First-principles data

HSE06 hybrid DFT run on tetragonal Ag₂PtY [I4/mmm, #139] finished: calculated band-gap energy = 0.00 eV
r2SCAN meta-GGA run on cubic Ge₄HfMn₄Rh₄Zr₃ [P4̄3m, #215] finished: calculated band-gap energy = 0.32 eV
r2SCAN+D3(BJ)-ATM run on (101̄1)-oriented D019 trititanium aluminide surface, 10.1 Å thick film finished: work function φ = 3.99 eV
PET-OMat-S (machine-learned potential) run on rhombohedral Cl₆KLaNa₂ [R3, #146], magnesium on the sodium site (MgNa) (site 1 of 2), sublattice concentration 1/6 finished: substitutional energy = 1.44 eV
r2SCAN meta-GGA run on tetragonal digallium pentatelluride [I4/m, #87] finished: lattice parameter along the a axis = 8.145 Å, length of lattice vector c = 6.916 Å; vs expt.: a = 7.913, c = 6.848 Å (X-ray diffraction)
r2SCAN meta-GGA run on (100)-oriented tetragonal SbSiV surface [P4/nmm, #129], 8.8 Å thick film finished: calculated band-gap energy = 0.00 eV
r2SCAN meta-GGA run on hexagonal BiNSr₃ [P6₃/mmc, #194] finished: lattice parameter along the a axis = 7.330 Å, length of lattice vector c = 6.375 Å
HSE06 hybrid DFT run on PdAl [P213], Mo substituting for Al, 1 in 16 finished: N(E) within ~0.4 eV of E_F = 0.226 states/eV per atom
PET-MAD-S 1.6 (machine-learned potential) run on rhombohedral silver gallium telluride [R3m, #160] finished: heat of formation = -0.26 eV atom⁻¹; vs expt.: AgGaTe2 (I-42d): formation enthalpy = -140.2 kJ/mol, or -0.3633 eV/atom
EV93 run on Hf6VCN6 [I4/mmm] finished: N(E) within ~0.4 eV of E_F = 0.380 states/eV per atom
r2SCAN meta-GGA run on Pt2B [P63/mmc] finished: volume per atom = 12.8 Å³/atom
TASK run on H2P2ZrO6 [P-3], sheet, 1 layer finished: VBM depth below vacuum = 7.34 eV
DFT (PBEsol) run on tetragonal Nb₂PdSi₂ [P4/mbm, #127] finished: N(E) within ~0.2 eV of E_F = 0.544 states/eV per atom, Voigt–Reuss–Hill shear modulus = 103.7 GPa, aggregate Young's modulus Y (VRH) = 266.1 GPa, C11 = 310.7 GPa, C12 = 143.9 GPa, C13 = 164.3 GPa
HSE06+D3 run on monoclinic Hf₂S₂Se₄Ti [C2/m, #12] finished: lattice parameter along the a axis = 18.87 Å, b lattice parameter = 3.633 Å, length of lattice vector c = 6.181 Å, mass per unit volume = 6.152 g/cm³, mean distance to the closest neighbouring atom = 2.544 Å, conventional unit cell angle β = 90.17 deg
HSE06 hybrid DFT run on Be₂Re, (101̄0)-oriented film, thickness of about 11 Å, with substitution of the outermost Be by Hf finished: work function φ = 3.67 eV
r2SCAN meta-GGA run on Cs3H2F [I4/mmm] finished: volume per atom = 30.1 Å³/atom
DFT (PBEsol) run on rhombohedral AsCr₃Cu₂S₈ [R3̄m, #166], neutral sulfur vacancy (VS) (next to 3 Cr and 1 Cu), calculated in a cell of 28 atoms finished: mean outward NN displacement Δr around the defect = 0.250 Å, maximum displacement of a host atom from its unrelaxed position = 0.448 Å
DFT (PBEsol) run on (112̄0)-oriented rhombohedral Au₂Pd surface [R3̄m, #166], 4.3 Å thick film finished: surface energy γ = 1.51 J/m²
r2SCAN meta-GGA run on (112̄0)-oriented trigonal Ag₂Cu₇ surface [P3̄1m, #162], 6.8 Å thick film finished: surface energy γ = 1.42 J/m²
DFT (PBEsol) run on TaNbWSi6 [Fmm2], (010) surface, 8.0 Å film finished: work function φ = 4.30 eV
TASK run on 6H-Ba₄O₉Ta₂ [P6₃/m, #176] finished: calculated maximum bandgap in the neighbourhood of the Fermi energy = 5.549 eV, calculated highest occupied to lowest unoccupied eigenvalue gap = 5.549 eV
DFT (PBEsol) run on PdCu [R-3m], neutral C interstitial, 32-atom cell finished: N(E) within ~0.4 eV of E_F = 0.502 states/eV per atom
TPSS run on orthorhombic lead chloride finished: calculated band-gap energy = 3.32 eV; vs expt.: band gap = 4.88 eV (orthorhombic, 298 K)
DFT (PBEsol) run on rhombohedral Cl₆K₃Ti [R3̄, #148] finished: heat of formation = -1.88 eV atom⁻¹